With GGA-PBE, we obtain for rhombohedral MnCo3NiGa3 (R-3m) an average volume per atom of 12.0 Å3/atom.

With PBEsol+DMFT at 600 K with a fixed double counting, we obtain for tetragonal LuCo5Pd4 (I4/mmm) (double counting: fixed, kelvin: 600) a magnetic-ion share of the DMFT DOS at the gap edge where that share is smaller (0 if gapless or if a wide band sets the gap) of 0.0 %.

Calculations on hexagonal YFe3Ni2 (P6/mmm) with GGA-PBE yield a net magnetization of 1.30 μB per atom.

With r2SCAN+U, we obtain for rhombohedral InCrO3 (R3c) a site magnetic moment (max.) of 2.46 μB, a magnetization of 0.63 T and an energy of the lowest non-ferromagnetic order relative to the ferromagnetic state of 1 meV per magnetic atom. Experimentally, InCrO3 (Pnma) has an ordered moment of 2.5 μB (for Cr, 1.5 K, neutron powder diffraction).

Calculations on SbBO3 (Cc) with r2SCAN+D4 yield a density of 4.47 g/cm3.

With GGA-PBE, we obtain for TbMg8 (P-3m1) (no spin) a compression modulus of 35 GPa.

Calculations on orthorhombic CaPbMnO4 (Aea2) with r²SCAN yield a net magnetization of 0.00 μB per atom.

Calculations on fluorite-type rhodium dihydride with r²SCAN yield a density of 8.58 g/cm3, a formation energy with respect to competing phases of 22 meV atom⁻¹ and a density of states at the Fermi level of 0.24 per eV per atom.

Calculations on tetragonal LiNbWO6 (P-42_1m) with r²SCAN yield a compression modulus of 117 GPa.

With r2SCAN+rVV10, we obtain for monoclinic As2SeS2 (P2_1/c) an average volume per atom of 24.3 Å3/atom.

Calculations on tetragonal Sr2CrS3 (P4/nmm) with r²SCAN yield an average volume per atom of 24.7 Å3/atom.

Calculations on orthorhombic S2Br (Pban) with r2SCAN+D4 yield a net magnetization of 0.00 μB per atom.